Within rev-vdW-DF2, Mo$_{4}$S$_{5}$SeTe$_{2}$ (Cm) (-1.5% (100) biaxial strain) is found to have a cell volume per atom of 20 Å³/atom.
Within LDA, Co2NiSn6 (P-3m1) (remark: without LO-TO splitting) is found to have a highest Γ-point phonon frequency of 221 cm-1.
Measurements on unstrained Ru2FeSn (Heusler, Fm-3m) find a saturation moment per atom of 0.825 μB (77 K, in a field of 7 kOe). Within LDA, Ru2FeSn (Fm-3m) (+2.4% biaxial strain in the (001) plane, other dimensions held) is found to have a total magnetic moment per atom of 1.0 Bohr magnetons per atom.
BaRu$_{2}$P$_{2}$ (I4/mmm) was studied in PBE, where its electronic DOS in a window of about ±0.2 eV centered on the Fermi energy equals 0.339 states/eV per atom, its free-carrier plasma energy averaged over all directions equals 3.215 eV, its in-plane Drude plasma frequency equals 3.486 eV, its c-axis unscreened plasma energy equals 2.589 eV, its ρ × λ (directional average) equals 23.88 10⁻¹⁶ Ω m² and its in-plane ρλ product equals 21.12 10⁻¹⁶ Ω m².
Within HSE06, KTl$_{2}$AsO$_{4}$ (I$\bar{4}$2m) is found to have a calculated band gap of 1.4 eV.
Within MACE-MPA-0 (machine-learned potential), Co$_{4}$NiSi$_{10}$ (I4/m) is found to have a cell volume per atom of 13 Å³/atom.
CuGaSn2O6 (R3) was studied in r2SCAN (remark: doubtful: it includes the strain energy of another functional's geometry), where its E$_{f}$ equals -1.6 eV/atom.
A two-dimensional crystal of MnTiCl$_{6}$ was studied in PBE, where its calculated band gap equals 0.7 eV.
In experiments on MgSiO3 (R-3), the highest zone-centre phonon is 802 cm⁻¹ (powder, 293 K, Raman spectroscopy). Within rigid-ion Morse (force field), magnesium metasilicate (R32) (remark: without LO-TO splitting) is found to have a highest Γ-point phonon frequency of 914 cm-1.
Within r2SCAN, calcite (calcium carbonate) ((0001) plane strained biaxially by +1.6%, remaining dimensions unchanged) is found to have an avg. NN distance r$_{NN}$ of 1.515 Å, a distance from oxygen to the closest atom in its first coordination shell of 1.294 Å and a first-shell O bond distance (max.) of 1.294 Å.
HfSi$_{2}$N$_{4}$ (Cc) was studied in r2SCAN (remark: doubtful: it includes the strain energy of another functional's geometry), where its E$_{f}$ equals -1.4 eV/atom.
Li$_{4}$V$_{5}$O$_{12}$ (P$\bar{3}$) was studied in PBE+U, where its E$_{f}$ equals -2.4 eV/atom.